Calculated properties

compound; space group; system; theory; remark; result; expt.
SrCdHf2O6; R-3; -; DFT (r2SCAN); -; "shear modulus 50 GPa; Young's modulus 133 GPa"; -
Pt5SiTi; I4/mmm, #139; (118)-oriented surface; DFT (r2SCAN); -; work function 5.29 eV; -
Al2MgO24Si10; Cm, #8; -; DFT (r2SCAN); -; net magnetization 0.00 μ_B/atom; -
BGa4Ni12; P4/mmm, #123; spin-paired calculation; DFT (r2SCAN); -; E_f -0.29 eV atom⁻¹; -
AgAlCuGaS4; P222_1, #17; -; r²SCAN+rVV10; -; net magnetization 0.00 μ_B/atom; -
crednerite CuMnO2; -; -; r²SCAN+U; -; "maximum local magnetic moment 3.38 μ_B; saturation magnetisation μ_0M_s 0.00 T; FM stabilisation energy against the most favourable competing order -26 meV per magnetic atom"; ordered moment 3.03 μB (for Mn, roughly, at 4 K, by neutron diffraction, on a powder)
Li2RhZn; F-43m, #216; -; DFT (r2SCAN); -; "theoretical density 5.77 g/cm^3; energy above the convex hull of competing phases 9 meV per atom; cohesive energy per atom 2.81 eV atom⁻¹; DOS at the Fermi level 0.23 per eV per atom"; -
AlBaO6PrTi; P4mm, #99; -; DFT (r2SCAN); 4f moments left out; net magnetization 0.00 μ_B/atom; -
ordered ZnGe0.5Si0.5As2; I-4, #82; -; r²SCANh; -; mean atomic volume 21.9 A^3/atom; -
Be13C5N2; R3m, #160; -; hybrid DFT (HSE06); -; computed direct band gap 3.42 eV; -
Ba4SbTe2Br; I4/mmm; neutral Br vacancy, Br-rich; r²SCAN+rVV10; -; E_f 4.43 eV; -
FeLaMgO6Sr; Cm, #8; -; hybrid DFT (HSE06); -; computed direct band gap 2.38 eV; -